Computed values

[PBEsol] Sr3P2 (space group #164): volume = 29.4 Å³/atom
[r²SCAN] half-Heusler NiTiSb: volume = 17.2 Å³/atom [expt.: volume = 16.92 Å³/atom (diffraction)]
[PBEsol] Pt2CuTi2 (space group #42): volume = 14.4 Å³/atom
[r2SCAN-L] In2PtPd (space group #123): volume = 17.9 Å³/atom
[MACE-MPA-0+D3(BJ) (machine-learned potential)] InLaCa2S4 (space group #10): volume = 24.4 Å³/atom
[HSE06] Zn2HgMgTe3Se (space group #8): volume = 30.0 Å³/atom
[PBEsol] SnAu2SrS4 (space group #23): volume = 24.5 Å³/atom
[PET-MAD-S 1.6 (machine-learned potential)] La4BBrCl4 (space group #12): volume = 30.9 Å³/atom
[PBEsol] BiAg6SbS4Se4 (space group #1): volume = 25.2 Å³/atom
[MACE-MPA-0 (machine-learned potential)] Ni2Nb2GeSi (space group #26): volume = 14.1 Å³/atom
[SevenNet-l3i5 (machine-learned potential)] Sc6O4N (space group #5): volume = 12.5 Å³/atom
[PET-MAD-S 1.6 (machine-learned potential)] InPdTiZr (space group #99): volume = 18.6 Å³/atom
[PBEsol] CuRbO2 (space group #11) (remark: doubtful: it relaxed to a cell whose proportions differ from the given one's by over 8%): volume = 19.1 Å³/atom [expt.: CuRbO2 (Cmcm): volume = 19.50 Å³/atom (diffraction)]
[r²SCAN] Heusler SnCuRh2 (space group #225): volume = 14.6 Å³/atom [expt.: volume = 14.51 Å³/atom (diffraction)]
[PET-OMAD-S (machine-learned potential)] AuAg8 (space group I4/mmm): volume = 16.6 Å³/atom
[PBEsol] Ag2SrGeSi (space group #107): volume = 20.2 Å³/atom